| Compound | Symmetry | Case | expt. | Functional | Remark | Result |
|---|---|---|---|---|---|---|
| Ni2CuSn | F-43m | at 8 GPa | - | DFT-LDA | - | electronic density of states near the Fermi level (within about 0.2 eV) 0.537 states/eV per atom; mean Fermi velocity ⟨v$_{F}$⟩ 6.334 10⁵ m/s |
| monoclinic PdNiGeSi | Pm | +4.5% isotropic strain within the (001) plane | - | DFT (PBE) | - | longest Ge–X distance (X = first-shell neighbor) 2.996 Å; strain component in the direction normal to (001) -4.463 % |
| Pd3Ni4 | R-3m | no spin | - | DFT (PBEsol) | - | average volume per atom 12.3 Å^3/atom |
| A15 V$_{3}$Pb | - | +1.6% uniaxial deformation along [111], cell otherwise fixed | - | SCAN | - | electronic density of states near the Fermi level (within about 0.2 eV) 1.152 states/eV per atom |
| Nd3Fe2CoAl6 | R-3m | - | - | DFT (PBE) | - | lattice parameter along the a axis 5.533 Å; unit-cell parameter c 25.25 Å |
| gamma-TiCu | - | at 3 GPa | TiCu (P4/nmm) at ambient pressure: volume = 14.22 Å³/atom (diffraction) | PET-OMAD-S (machine-learned potential) | - | average volume per atom 13.5 Å^3/atom |
| body-centered cubic Ni | - | - | Ni (fcc, Fm-3m): ordered moment = 0.6 μB (for Ni, 0 K, neutron diffraction) | DFT (PBE) | - | electronic density of states near the Fermi level (within about 0.2 eV) 1.689 states/eV per atom; mean Fermi velocity ⟨v$_{F}$⟩ 2.625 10⁵ m/s; spin polarization near the Fermi level -68.00 %; highest spin magnetic moment among all atomic sites 0.603 μ_B |
| orthorhombic tin carbide (Sn$_{3}$C$_{2}$) | Imm2 | - | - | SevenNet-0 (machine-learned potential) | doubtful: it includes the strain energy of another functional's geometry | formation energy 0.93 eV/atom |